Mn3Sn [Pm-3n] / r²SCAN (remark: not the ground state) / density of electronic states g(E) within roughly 0.2 eV on either side of the Fermi level 0.591 states/eV per atom / degree of spin polarisation around EF -67.08 % / largest local magnetic moment (spin contribution) 3.829 μ_B / energy per atom referenced to the P63/mmc structure 28.77 meV/atom [observed: Mn3Sn (P63/mmc): ordered moment 2.54 μB (single crystal, for Mn, single-crystal neutron diffraction at 300 K)]
N8SiSn5 [No. 166], in the Sn5GeN8 lattice / r²SCAN / nearest-neighbor distance averaged over all atoms 2.048 Å / Si-site bond length averaged over the 6 nearest neighbours 2.009 Å
Ga3Al2P4Sb [R3m], -2.25% biaxial strain in the (11-20) plane / r²SCAN / strain-induced change in total energy 12.44 meV/atom / average in-plane stress (tensile positive) -3.971 GPa
Mg2Pd6B [Fm-3m] / r²SCAN / density of electronic states g(E) within roughly 0.2 eV on either side of the Fermi level 0.291 states/eV per atom
TiMnTe8 [P422] / GGA-PBEsol / average volume per atom 27.7 Å³ per atom
Bi9Cd4Sr9 [No. 55], biaxial ε∥ = +2%, (010) plane / r²SCAN / density of electronic states g(E) within roughly 0.4 eV on either side of the Fermi level 0.288 states/eV per atom / strain-induced change in total energy 5.223 meV/atom / average in-plane stress (tensile positive) 1.140 GPa
Cs2I6NaV [No. 164] / LDA (remark: doubtful: it includes the strain energy of another functional's geometry) / ΔEf -1.35 eV/atom
Co4SnZn3 [No. 139] / HSE06 / density of electronic states g(E) within roughly 0.2 eV on either side of the Fermi level 0.280 states/eV per atom / Voigt–Reuss–Hill shear modulus 95.97 GPa / Hill-averaged Young's modulus 243.0 GPa / elastic stiffness constant C11 318.8 GPa / elastic stiffness constant C12 72.36 GPa / elastic stiffness constant C13 128.4 GPa
Cu2HfTe3 [No. 12], -3.6% axial strain along [100] at fixed cross-section / HSE06 / calculated lowest direct band-gap energy E_dir 0.918 eV / strain-induced change in total energy 10.50 meV/atom / uniaxial tensile stress (negative in compression) -3.568 GPa
Pd5Bi [Cmme] / vdW-DF3-opt1 / ΔEf -0.17 eV/atom
Au2MgSiS3Se [Cm] / GW (G0W0@HSE06) / calculated lowest direct band-gap energy E_dir 2.664 eV / median photon energy hν for optical transitions 6.368 eV
Cs4CuKO2Te [No. 123], in the Cs4KCuO2Se lattice / SevenNet-l3i5 (machine-learned potential) / incompressibility 20 GPa
Pt2S3Te [No. 2] / GGA-PBEsol / a 6.214 Å / lattice parameter b 6.387 Å / unit-cell parameter c 7.346 Å / density ρ 8.525 g/cm^3 / nearest-neighbor distance averaged over all atoms 2.427 Å / shortest Pt–X distance (X in the first shell) 2.376 Å
As4Be2GeSn [No. 82] / r²SCAN / hole effective mass (harmonic mean over directions) 0.182 m₀
MnTe [F-43m], +1.5% biaxial strain in the (111) plane, other dimensions held / MS-PBEl / largest local magnetic moment (spin contribution) 4.465 μ_B [observed: unstrained MnTe (hexagonal NiAs type, P63/mmc): ordered moment 4.8 μB (for Mn, neutron diffraction)]
CrO8RbTe2 [No. 147] / LDA+U / largest local magnetic moment (spin contribution) 2.799 μ_B
Au3S3TeV [No. 160] / LDA / calculated lowest direct band-gap energy E_dir 0.816 eV
LiMnAs [P4/nmm], -1% biaxial strain in the (100) plane / LDA / largest local magnetic moment (spin contribution) 3.470 μ_B [observed: LiMnAs (P4/nmm): ordered moment 3.72 μB (for Mn, at 1.6 K, by neutron diffraction, on a powder)]
chalcopyrite CuAlSe2 [I-42d], +1.5% biaxial strain in the (100) plane / HSE06 / unit-cell parameter c 11.20 Å / density ρ 4.658 g/cm^3 / nearest-neighbor distance averaged over all atoms 2.420 Å / shortest Al–X distance (X in the first shell) 2.407 Å / largest Al–ligand distance in the first coordination shell 2.409 Å / ε⊥ (normal to the (100) plane) -1.703 % [observed: unstrained CuAlSe2 (chalcopyrite, I-42d): a = 5.6, c = 10.91 Å, density 4.7 g/cm³]
BaMoSe3 [No. 194], pressure: 3 GPa / r²SCAN / total magnetic moment per atom 0.28 μB per atom
CoFePt2 [No. 47] / WC / total magnetic moment per atom 1.37 μB per atom
AlO3Sc [No. 194] / GGA-PBEsol / lowest zone-centre optic mode frequency (negative when imaginary) -77.49 cm-1 / mean high-frequency relative permittivity 4.182 / static refractive index n(0) averaged over directions 2.045 / extraordinary minus ordinary refractive index -0.027
Ba3Pd4SrTe4 [No. 5], biaxial ε∥ = +1.5%, (010) plane / revM11 / calculated lowest direct band-gap energy E_dir 4.783 eV
Ba2GeO4 [I4/mmm] / GGA-PBEsol / median photon energy hν for optical transitions 8.349 eV
LiMg2Sc2 [No. 139], biaxial ε∥ = +1%, (100) plane / r²SCAN / average volume per atom 22.5 Å³ per atom
LuNiZn4 [No. 216] / PET-OMat-S (machine-learned potential) / ΔEf -0.20 eV/atom
AlCu3Ni [No. 107] / HSE06 / calculated energy gap 0.00 eV
Ge2RuTl3Y3 [No. 189] / PET-MAD-S 1.6 (machine-learned potential) (remark: without LO-TO splitting) / highest phonon wavenumber at q = 0 (without LO–TO splitting) 189 cm-1
P2YbZn2 [No. 164] / HSE06 / ΔEf -0.81 eV/atom
cubic LaFeO3 [Pm-3m] / LAK / calculated energy gap 0.00 eV
Fe5Pt4Ni [P4/mmm] / r²SCAN / incompressibility 215 GPa
Ga2InN5Y2 [No. 107] / HSE06 / calculated energy gap 1.38 eV